crystal & symmetry & functional & remark & result & lab value \\
\hline
LuLaS3 & Pnma & PBE & - & mass per unit volume 5.83 g cm⁻³; energy relative to competing phases 26 meV/atom; cohesive energy 5.62 eV atom⁻¹ & - \\
PbPd2La2 & P4/mbm & r2SCAN & - & cell volume per atom 25.3 Å³ per atom & volume = 24.87 Å³/atom (diffraction) \\
NiCoF6 & C2/m & r2SCAN+U & - & magnetic moment 0.00 μB/atom & - \\
CuLuB5O10 & Ibam & r2SCAN & the magnetic order is undecided & magnetic moment 0.06 μB/atom & - \\
Bi2Ge2Po2Te3 & P3m1 & r2SCAN+D4 & - & calculated ΔE (lowest direct gap − fundamental gap, free-standing 1L) 0.07 eV; single-layer E_vac − E_VBM (E_vac − EF for a metal) 4.90 eV; vacuum potential step across an isolated monolayer 0.43 eV; calculated band gap shift of the free-standing single layer relative to the bulk 0.34 eV; net sheet magnetisation of a free-standing layer 0 μB per nm² & - \\
Cu4NbS4Cl & C2 & r2SCAN, on the structure from r2SCAN+rVV10 & - & optical relative permittivity at the r²SCAN level 6.35 & - \\
ThMnSb2 & P4/nmm & r2SCAN & - & cell volume per atom 25.3 Å³ per atom & - \\
VPbOF5 & I4 & PBE & - & cell volume per atom 20.1 Å³ per atom & - \\
MgBaNH & P4/nmm & G0W0 from r2SCAN & - & offset of the lowest direct bandgap above the fundamental bandgap in one-shot GW before excitonic corrections 0.04 eV & - \\
NiMnNdGe2 & Cccm & r2SCAN & - & ΔHf -0.65 eV atom⁻¹ & - \\
OsGaSr2O6 & R-3m & the learned potential PET-MAD, at its own relaxed structure and not DFT's & - & MLIP-relaxed volume 11.98 Å³ per atom; MLIP formation energy (MLIP-relaxed structures) -2.257 eV atom⁻¹; MLIP energy above competing phases (MLIP-relaxed structures) 12 meV/atom & - \\
BaSr4O5 & I4/m & PBEsol, Reuss's bound at 300 K & - & PBEsol Reuss bulk modulus KR at 300 K 84.4 GPa & - \\